Calculated properties

crystal, symmetry, case, method, remark, result, experiment
trigonal MgPb2Se3, P-3m1, +1.2% biaxial strain in the (0001) plane, PET-OMat-S (machine-learned potential), -, "energy relative to the unstrained cell 1.741 meV/atom; mean in-plane stress, positive in tension 0.827 GPa", -
Sc2AgZn, P4/mmm, -, PET-MAD-S 1.6 (machine-learned potential), -, shear modulus (Hill average) 38.32 GPa; Young's modulus (Hill average) 98.52 GPa; elastic constant C11 110.8 GPa; elastic constant C12 59.53 GPa; elastic constant C13 60.49 GPa; elastic constant C33 107.0 GPa, -
ScTiCu4SiAl, P4/mmm, -, GGA-PBEsol, -, volume 13.4 Å³/atom, -
orthorhombic Sc4Bi2AsTe, Cmmm, -, PET-MAD-S 1.6 (machine-learned potential), -, bulk modulus 64 GPa, -
orthorhombic LaInAlSn, Pmmm, -, HSE, -, calculated band gap 0.00 eV, -
orthorhombic Zn2N, Pnnm, -, revTPSS, -, density of states within about 0.2 eV of the Fermi level 0.382 states/eV per atom, -
In2Al3GaAs4P2, Cm, -, HSE, -, lattice constant a 21.20 Å; lattice constant b 4.063 Å; lattice constant c 7.034 Å; density 4.310 g/cm³; mean distance to the nearest neighbour 2.467 Å; β of the conventional cell 109.4 °, -
elpasolite Cs2LiYCl6, Fm-3m, -, optB88-vdW, -, volume 28.6 Å³/atom, volume 28.82 Å³/atom (diffraction)
tetragonal Ti3HfCN3, P4mm, -, AM05, doubtful: it includes the strain energy of another functional's geometry, formation energy -1.60 eV/atom, -
Hf4AgGa, I422, -, r²SCAN, -, volume 20.1 Å³/atom, -
Sr2LaTaO6, R-3, -, r²SCAN, -, electron effective mass 0.72 m_e, -
orthorhombic AgPtCuAl, Pmmm, -, EAM (force field), doubtful: it relaxed to a cell whose proportions differ from the given one's by over 8%, bulk modulus 142 GPa, -
tetragonal Cs3Ag2Cl2Br3, I4/mmm, -, HSE, -, formation energy -1.44 eV/atom, -
tetragonal NaTl2NbSe4, I-42m, -, GGA-PBEsol, -, volume 28.0 Å³/atom, -
SrGeAs2O8, C2/m, -, r²SCAN, doubtful, hole mass (harmonic mean over directions) 2.014 m_e, -
monoclinic ordered Mg0.25Cd0.5Hg0.25Te, P2/m, -, GGA-PBEsol, without LO-TO splitting, highest zone-center phonon 194 cm-1, -